We ran DFT-PBE on cubic Au1 Pd1 Zn2 in #225 and found that its density of states within about 0.2 eV of the Fermi energy is 0.319 states/eV per atom and its average band velocity magnitude at E$_{F}$ is 11.25 10⁵ m/s. When the (001) surface of SnGe in Pmma (12.3 Å film, hydrogen-capped) is calculated with DFT-PBEsol (remark: doubtful), the density of states within about 0.2 eV of the Fermi energy is 0.049 states/eV per atom. When the anti-NiAs-type NbN(10$\bar{1}$0) surface (10.2 Å thick film) is calculated with DFT-PBE, the density of states within about 0.2 eV of the Fermi energy is 0.479 states/eV per atom. We ran DFT-PBE on the (11-20) surface of CoCu in P-6m2 (3.7 Å film) and found that its density of states within about 0.2 eV of the Fermi energy is 1.024 states/eV per atom, its spin polarization P close to the Fermi level is -61.33 % and its largest local spin magnetic moment μ$_{spin}$ is 1.947 Bohr magnetons. When a 2D slab of 2H-TaS$_{2}$ in #194 (4-layer-thick film) is calculated with DFT-PBE, the density of states within about 0.2 eV of the Fermi energy is 0.741 states/eV per atom. We ran rev-vdW-DF2 on HfSeTe in P3m1 and found that its density of states within about 0.2 eV of the Fermi energy is 0.211 states/eV per atom. When FeAl in Pm-3m is calculated with LDA (VWN), the density of states within about 0.2 eV of the Fermi energy is 1.089 states/eV per atom, the average band velocity magnitude at E$_{F}$ is 3.217 10⁵ m/s, the spin polarization P close to the Fermi level is -65.23 % and the largest local spin magnetic moment μ$_{spin}$ is 0.682 Bohr magnetons. Experimentally, it has an ordered moment of 0 μB (for Fe). When Pt2SSe3 in Cm is calculated with DFT (LDA), the density of states within about 0.2 eV of the Fermi energy is 0.156 states/eV per atom. We ran DFT-PBEsol on the (10-10) surface of ZrTa2C3 in P-3m1 (11.0 Å film) and found that its density of states within about 0.2 eV of the Fermi energy is 0.285 states/eV per atom. We ran vdW-DF2 on the (001) surface of CoNiSi2 in P21 (13.3 Å film) and found that its density of states within about 0.2 eV of the Fermi energy is 0.473 states/eV per atom. We ran DFT-PBEsol on the trigonal Co3 Fe3 Ni1 Pd2(10$\bar{1}$0) surface in #157 (11.5 Å thick film) (remark: doubtful) and found that its density of states within about 0.2 eV of the Fermi energy is 1.151 states/eV per atom and its largest local spin magnetic moment μ$_{spin}$ is 2.877 Bohr magnetons. When the cubic Nb1 O1(110) surface in #221 (7.9 Å thick film) is calculated with DFT-PBEsol, the density of states within about 0.2 eV of the Fermi energy is 0.686 states/eV per atom.